{"compound": "GaAl3P3Bi", "space_group": "R3m", "method": "HISS", "computed band gap [eV]": 1.08}
{"compound": "cesium dibromoiodide", "space_group": "R-3m", "system": "(10-10) facet, film 3.7 angstroms in thickness", "method": "HSE06", "remark": "doubtful: a label or description may not fit the structure that was computed", "computed band gap [eV]": 3.69}
{"compound": "Mn3Ga", "system": "(10-10) slab, thickness ≈ 9 Å, Al substituted for the outermost Ga", "method": "r²SCAN", "remark": "doubtful", "computed band gap [eV]": 0.00}
{"compound": "strontium disulfide", "space_group": "C2/c", "system": "(010) facet, film 11.2 angstroms in thickness", "method": "mTASK", "computed band gap [eV]": 2.32, "experiment": "SrS2 (C2/c): band gap = 2.47 eV (nanostructure, diffuse reflectance)"}
{"compound": "In4GaB3Sb8", "space_group": "P3m1", "method": "r²SCAN-L", "computed band gap [eV]": 0.00}
{"compound": "Mg3Y2Au4", "space_group": "P-3m1", "system": "(10-10) surface, 4.1 Å film", "method": "HSE06", "computed band gap [eV]": 0.00}
{"compound": "Mg2SeI2", "space_group": "P-3m1", "system": "nanosheet, 2L", "method": "SCAN+rVV10", "computed band gap [eV]": 3.09}
{"compound": "nickel germanide", "system": "(10-10) slab, slab thickness of about 10 Å", "method": "MGGAC", "computed band gap [eV]": 0.00}